We ran DFT-PBEsol on Ti5Re3 (Pmm2) and found that its calculated band gap is 0.00 eV.
When orthorhombic Ir5Ta(010) surface (Cmmm) (d_slab = 11.6 Å) is calculated with DFT (LDA), the calculated band gap is 0.00 eV.
We ran DFT-r2SCAN on the (10-10) surface of UHg2 (P6/mmm) (13.2 Å film) and found that its calculated band gap is 0.00 eV.
We ran rev-vdW-DF2 on a nanosheet of monoclinic ReMo2WS8 (Cm) (layer count 1) and found that its calculated band gap is 0.00 eV.
When trigonal AlLaSi2(11-20) surface (P-3m1) (d_slab = 10.4 Å) is calculated with DFT-r2SCAN, the calculated band gap is 0.00 eV.
When the (100) surface of stannite Cu2HgGeS4 (I-42m) (10.9 Å film) is calculated with HSE12, the calculated band gap is 0.21 eV. Experiment gives bulk Cu2HgGeS4 (high-temperature orthorhombic, Pmn21) a band gap of 1.6 eV.
When a film, in (001) orientation, of MgNaRbO2 (~9 Å thick, indexed on the ordered crystal's axes, outermost Rb replaced by K) is calculated with DFT-HSE06, the calculated band gap is 3.01 eV.
When a (001) film of Sc2ZrN3 (about 10 Å thick ({110} on the underlying cubic axes), with Al for the outermost Sc) is calculated with DFT-HSE06, the calculated band gap is 0.00 eV.
We ran HISS on FeSbSe (P21/c) and found that its calculated band gap is 1.17 eV.
We ran DFT-HSE06 on tetragonal Ni3PtFe3(100) surface (I4mm) (d_slab = 6.4 Å) and found that its calculated band gap is 0.00 eV.
When monoclinic NaO2Cl(010) surface (C2/c) (d_slab = 12.9 Å) is calculated with DFT-HSE06, the calculated band gap is 4.32 eV.
We ran mBEEF on orthorhombic Ru2YAsP (Fmm2) and found that its calculated band gap is 0.00 eV.
When the (11-20) surface of Pt3NiAl5 (P3m1) (8.3 Å film) is calculated with DFT-HSE06, the calculated band gap is 0.00 eV.
We ran r²SCAN+SOC on tetragonal Ru4WTa5(101) surface (P4/mmm) (d_slab = 9.4 Å) and found that its calculated band gap is 0.00 eV.
We ran HSE12 on monoclinic BaCs2I4(100) surface (C2/m) (d_slab = 13.4 Å) and found that its calculated band gap is 4.98 eV.
We ran N12 on orthorhombic ordered Cs0.5Rb0.5Au(010) surface (Amm2) (d_slab = 12.3 Å) (remark: doubtful: so small a gap may close between the k-points) and found that its calculated band gap is 0.02 eV.
When rhombohedral Al2InB2As5 (R3m) is calculated with DFT-PBEsol, the calculated band gap is 0.00 eV.
We ran N12-SX on cubic RaTe (Fm-3m) and found that its calculated band gap is 2.64 eV.
When a film, in (100) orientation, of NiPt2Fe (ca. 9 Å thick) is calculated with HLE17, the calculated band gap is 0.00 eV.
We ran DFT-HSE06 on tetragonal LaMg5Sr4(110) surface (P4/mmm) (d_slab = 8.6 Å) and found that its calculated band gap is 0.00 eV.
We ran HISS on hexagonal Cu3Ti (P6_3/mmc) and found that its calculated band gap is 0.00 eV.
We ran DFT-HSE06 on the (11-20) surface of MgCd3STe3 (R3m) (4.5 Å film) and found that its calculated band gap is 3.05 eV.
When hexagonal YLaO3(10-11) surface (P6/mmm) (d_slab = 8.1 Å) is calculated with DFT-HSE06, the calculated band gap is 3.72 eV.
When a film, in (001) orientation, of PdV (~12 Å thick, outermost Pd replaced by Ag) is calculated with DFT-HSE06, the calculated band gap is 0.00 eV.
When orthorhombic Mo3Ti(010) surface (Cmmm) (d_slab = 9.0 Å) is calculated with DFT-HSE06, the calculated band gap is 0.00 eV.
We ran DFT-HSE06 on Ba2In2O5 (C2/m) and found that its calculated band gap is 3.19 eV. Experiment gives Ba2In2O5 (Ima2) an optical gap of 2.94 eV (at an unstated temperature, by diffuse reflectance spectroscopy, on a polycrystal).
When tetragonal MoV2O6 (P4_2/mnm) is calculated with PBEsol+U, the calculated band gap is 0.00 eV.
We ran DFT-PBEsol on trigonal Zr2S(11-20) surface (P-3m1) (d_slab = 3.5 Å) and found that its calculated band gap is 0.00 eV.
We ran r²SCAN+SOC on trigonal Sn2Zn2SrBa(11-20) surface (P-3m1) (d_slab = 4.6 Å) and found that its calculated band gap is 0.49 eV.
When hexagonal Ti5Mg(11-20) surface (P-6m2) (d_slab = 4.4 Å) is calculated with DFT-HSE06, the calculated band gap is 0.00 eV.
We ran HSEsol+SOC on orthorhombic AlPtLu(001) surface (Pnma) (d_slab = 11.5 Å) and found that its calculated band gap is 0.00 eV.
We ran DFT-HSE06 on monoclinic ordered InP0.8Sb0.2(010) surface (Cm) (d_slab = 4.2 Å) and found that its calculated band gap is 2.32 eV.